DFT results

* CuGaC4P2N2 (Cmm2): DFT (r2SCAN) average volume per atom 23.8 Å^3/atom
* Cd5ZnS6 (P3m1): PET-OMat-S (machine-learned potential) average volume per atom 25.1 Å^3/atom
* TiTaSi4 (F222): PET-OMat-S (machine-learned potential) average volume per atom 14.4 Å^3/atom
* Cd3Zn2S3Se2 (R3m): PET-OMat-S (machine-learned potential) average volume per atom 25.1 Å^3/atom
* MgZnTh2N4 (Pmm2): DFT (PBEsol) average volume per atom 15.4 Å^3/atom
* ordered Mg0.6Cd0.4O (R-3m): DFT (PBEsol) average volume per atom 10.8 Å^3/atom
* tetragonal PbTiO3 (P4mm), +2% uniaxial strain along [100]: DFT (r2SCAN) average volume per atom 13.1 Å^3/atom [expt.: unstrained PbTiO3 (P4mm): volume = 12.67 Å³/atom (158 K, diffraction)]
* Ca4Cu4SbAs3 (I4mm): DFT (PBEsol) average volume per atom 19.7 Å^3/atom
* AgGa2S3I (Cm): MACE-MPA-0+D3(BJ) (machine-learned potential) average volume per atom 24.4 Å^3/atom
* Al2Sn2Se3S (Fmm2): hybrid DFT (HSE06) average volume per atom 25.9 Å^3/atom
* Se (C2221): rev-vdW-DF2 (remark: doubtful: it relaxed to a cell whose proportions differ from the given one's by over 8%) average volume per atom 28.7 Å^3/atom [expt.: Se (P21/c): volume = 30.28 Å³/atom (diffraction)]
* Cd2HgZnSe4 (I-4): DFT-LDA average volume per atom 26.0 Å^3/atom
* BaRu2Cd (R-3m): DFT-LDA average volume per atom 24.7 Å^3/atom
* LaAgPt2Zn2 (Cccm): hybrid DFT (HSE06) average volume per atom 18.7 Å^3/atom
* CsInW2O8 (P-3m1), (10-10) in-plane biaxial strain of -2%: DFT (r2SCAN) average volume per atom 19.8 Å^3/atom
* Ba3MgO (Pm-3m), (001) in-plane biaxial strain of +2%: optB88-vdW average volume per atom 34.7 Å^3/atom